NbP (P-6m2), (11-20) surface, 6.7 Å film; DFT (PBE); work function φ: 4.06 eV
LaThRu₆B₄ (P6/mmm, #191); r2SCAN meta-GGA; V/N: 13.5 Å³ per atom
GaAl5PSb3As2 (Pm); DFT (PBE); mass density: 3.959 g/cm3; mean distance to the closest neighbouring atom: 2.526 Å; cell parameter a: 7.283 Å; b-axis lattice constant: 4.202 Å; c-axis lattice parameter: 10.29 Å; ∠(a, c) of the conventional cell: 90.12 °
Mg₂ZnO₃ (Immm, #71), (001) face, 17.9 Å film; PBE+D3; electron affinity (EA): 2.80 eV
B2NP (R3m), (11-20) surface, 8.7 Å film; PET-MAD-S 1.6 (machine-learned potential); surface energy: 0.51 J/m^2
Sn2ZnO3 (P21/m), sheet, 1 layer; PBE+D3(BJ); cleavage energy Ecl: 0.34 J/m^2
Ga₄Al₄P₃As₅ (Pm, #6), neutral antisite Al on the As sublattice (Al_As) (site 1 of 5), 32-atom cell, from the pure elements; DFT (PBE) (remark: doubtful: it includes the strain energy of another functional's geometry); E_form: 3.00 eV
BaNb₃O₆ (R3m, #160), substitutional Ta impurity at the Nb site (Ta_Nb), 1 in 9; DFT (PBEsol); substitution energy E_sub: -0.05 eV
K₂NaCl₃ (P3̄m1, #164), substitutional Ba impurity at the K site (Ba_K), 1 in 8; DFT (PBEsol); cell parameter a: 4.319 Å; ⟨dNN⟩ (dopant site, 6-fold coordination): 3.060 Å; volumetric strain based on volume per atom: 5.414 %
Cs₃P₂Br₇Cl₂ (Cm, #8); DFT (PBEsol); harmonic mean of the directional hole effective masses: 1.049 m_0; ΔH_mix relative to Cs₃P₂Cl₉ (P3̄m1) and Cs₃P₂Br₉ (P3̄m1): 3.716 meV per atom
Ti₂ZrNbSi₈ (Cm, #8); r²SCAN+rVV10 (remark: doubtful: it includes the strain energy of another functional's geometry); ΔH_mix relative to TiNbSi₄ (Amm2) and TiZrSi₄ (Amm2): 4.834 meV per atom
β-Ga2O3 (C2/m); DFT (PBEsol); enthalpy of formation: -1.97 eV/atom [measured: formation enthalpy -1089 kJ/mol (298 K, Kubaschewski thermochemical tables)]